Calculations on Ba4Te3S (space group Pm-3m) with DFT-PBEsol yield a volume of 40 Å^3/atom. With DFT (r2SCAN), we obtain for GeSi2O6 (space group C222) a volume of 15 Å^3/atom. With DFT-PBEsol, we obtain for monoclinic Cu2InBSe4 (space group C2) (remark: doubtful: it relaxed to a cell whose proportions differ from the given one's by over 8%) a volume of 20 Å^3/atom. With SevenNet-0 (machine-learned potential), we obtain for rhombohedral Al4Zr2C5 (space group R-3m) (+0.5% [1-100] uniaxial strain) a volume of 12 Å^3/atom. Measurements on unstrained Al4Zr2C5 (R3m) find a volume of 11.86 Å³/atom (diffraction). Calculations on orthorhombic ordered InTe0.5Se0.5 (space group Fmmm) with hybrid DFT (HSE06) yield a volume of 31 Å^3/atom. Calculations on LaAgO3 (space group Pm-3m) with WC yield a volume of 13 Å^3/atom. Calculations on orthorhombic Ti2W3Sn (space group Cmmm) with PET-OMat-S (machine-learned potential) yield a volume of 17 Å^3/atom. Calculations on γ-magnesium hydride (space group Pbcn) (+0.8% [010] uniaxial strain) with hybrid DFT (HSE06) yield a volume of 10 Å^3/atom. In the lab, unstrained MgH2 (P42/mnm) shows a volume of 10.27 Å³/atom (diffraction). With MACE-MPA-0 (machine-learned potential), we obtain for CoNi2InSb (space group P-6m2) (+1.5% uniaxial strain along [1-100]) a volume of 16 Å^3/atom. Calculations on CdBiI (space group P21/m) with rVV10 yield a volume of 37 Å^3/atom. Calculations on orthorhombic Pt3Cu2Al (space group Cmmm) with SevenNet-0 (machine-learned potential) yield a volume of 14 Å^3/atom. With r2SCAN+D3(BJ), we obtain for monoclinic BaAs2Cl8 (space group C2/m) a volume of 27 Å^3/atom.